Calculations on cubic NiTiSi (space group F-43m) with DFT-PBE yield an elastic stiffness coefficient c<sub>44</sub> of 102.5 GPa, an isotropic Poisson ratio (VRH) of 0.253, a v<sub>L</sub> (polycrystal) of 7.366 km/s, a v<sub>t</sub> (polycrystal) of 4.238 km/s and a Debye temperature from elastic wave velocities of 575.5 K.
With PBE0@PBE, we obtain for C<sub>N</sub> in tetragonal Al<sub>2</sub>GaInN<sub>4</sub> (space group P-42m) (1 out of 16) a net spin magnetization integrated over the cell of 1 Bohr magnetons and a maximum atom-resolved spin moment of 0.161 Bohr magnetons.
With DFT-PBEsol, we obtain for a neutral Si vacancy (site 2 of 2) in Pd6Si2Ge (space group P3) (27-atom cell) a mean outward relaxation of the nearest neighbours around the defect of -0.054 Å and a largest displacement magnitude among host-lattice atoms of 0.224 Å.
Calculations on a (11-20)-oriented trigonal silicon carbide surface (space group P3m1) (4.6 Å thick film) with DFT-PBE (remark: doubtful: it includes the strain energy of another functional's geometry) yield a surface energy γ of 2.49 J/m^2. When SiC (hexagonal, P63mc) is measured, the mean surface energy is 3 J/m².
Calculations on a (010)-oriented monoclinic Sc<sub>3</sub>Li<sub>2</sub>NaN<sub>3</sub>Cl<sub>3</sub> surface (space group Cm) (15.0 Å thick film) with DFT-PBEsol yield a ⟨d<sub>NN</sub>⟩ of 2.186 Å, a slab thickness between the outermost nuclei of 15.97 Å and a minimum interatomic distance of 1.863 Å.
Calculations on a freestanding sheet of rhombohedral tungsten disulfide (2L) with DFT (LDA) yield a direction-averaged hole mass m<sub>h</sub> (harmonic mean) of 0.795 m0.
With DFT-PBE, we obtain for a neutral Ir interstitial in fcc Ir (space group Fm-3m) (27-atom cell) a density of states N(E) averaged over approximately E<sub>F</sub> ± 0.4 eV of 0.910 states/eV per atom.
Calculations on a freestanding sheet of hexagonal boron nitride (space group P-6m2) (3L) with DFT (LDA) yield an ionisation energy of 6.04 eV.
Calculations on cubic Mn<sub>2</sub>MoSi (space group Fm-3m) with DFT-PBE (remark: doubtful) yield a density of states N(E) averaged over approximately E<sub>F</sub> ± 0.4 eV of 0.484 states/eV per atom.
With DFT (LDA), we obtain for a (11-20)-oriented trigonal AlGaNP surface (space group P3m1) (5.3 Å thick film) a calculated bandgap of 0.88 eV.
Calculations on rock-salt silver chloride (space group Fm-3m) with DFT-PBE yield a volume per atom of 22.0 Å3/atom. As measured, it has a volume of 21.33 Å³/atom (diffraction).
Calculations on a (11-20)-oriented hexagonal GaIn<sub>2</sub>ScO<sub>6</sub> surface (space group P-6m2) (5.1 Å thick film) with DFT-PBE yield a surface energy γ of 1.12 J/m^2.
Calculations on palladium with PBE+SOC yield a calculated bandgap of 0.00 eV. When it is measured, the band gap is 0 eV (a metal, no gap).
With PBE+D3(BJ), we obtain for MoNbS2Se2 (space group P-6m2) a density of states N(E) averaged over approximately E<sub>F</sub> ± 0.4 eV of 0.425 states/eV per atom.
Calculations on the (100) surface of Cs2S3 (space group Cmc21) (7.6 Å film) with DFT-PBEsol yield an electron affinity (EA) of 2.56 eV.
Calculations on a (110)-oriented tetragonal In<sub>2</sub>PAs surface (space group I-42d) (17.2 Å thick film) with HSE06+D3(BJ) yield a calculated bandgap of 1.21 eV.
With PET-OMAD-S (machine-learned potential), we obtain for Ti2TaW3 (space group P3m1) a shear modulus (VRH average) of 58.37 GPa, a Young's modulus (Voigt–Reuss–Hill average) of 159.5 GPa, an elastic stiffness coefficient c<sub>11</sub> of 277.8 GPa, an elastic stiffness coefficient c<sub>12</sub> of 169.9 GPa, an elastic stiffness coefficient c<sub>13</sub> of 154.7 GPa and an elastic stiffness coefficient c<sub>33</sub> of 272.1 GPa.
With HSE06@PBE, we obtain for the (110) surface of zinc-blende GaP (space group F-43m) (11.7 Å film) a calculated bandgap of 1.84 eV. Experimentally, GaP (F-43m) has a band gap of 2.25 eV (p-type).
With DFT-PBEsol, we obtain for a (110)-oriented orthorhombic AlHf<sub>3</sub>N surface (space group Cmcm) (12.6 Å thick film) a ⟨d<sub>NN</sub>⟩ of 2.300 Å, a slab thickness between the outermost nuclei of 11.36 Å and a minimum interatomic distance of 2.043 Å.
With SevenNet-0 (machine-learned potential), we obtain for neutral V<sub>O</sub> (site 2 of 4) in tetragonal Ti<sub>2</sub>TaBa<sub>3</sub>O<sub>9</sub> (space group P4/mmm) (30-atom cell, chemical potentials of the pure elements) an E<sub>form</sub> of 5.54 eV.
Calculations on a freestanding sheet of tetragonal FeMnTe<sub>2</sub> (space group P-4m2) (1-layer-thick film) with DFT (LDA) yield a calculated bandgap of 0.00 eV.
With DFT-PBE, we obtain for the (110) surface of BaSrO2 (space group P4/mmm) (5.4 Å film) (remark: doubtful: it includes the strain energy of another functional's geometry) a surface energy γ of 0.28 J/m^2.
With DFT (r2SCAN), we obtain for a (100)-oriented tetragonal Ru<sub>2</sub>SrAs<sub>2</sub> surface (space group I4/mmm) (4.2 Å thick film) an electron affinity (EA) of 4.46 eV.
Calculations on a (11-20)-oriented rhombohedral Ag<sub>2</sub>ClBr surface (space group R-3m) (3.9 Å thick film) with DFT-PBEsol yield an ionisation energy of 6.01 eV.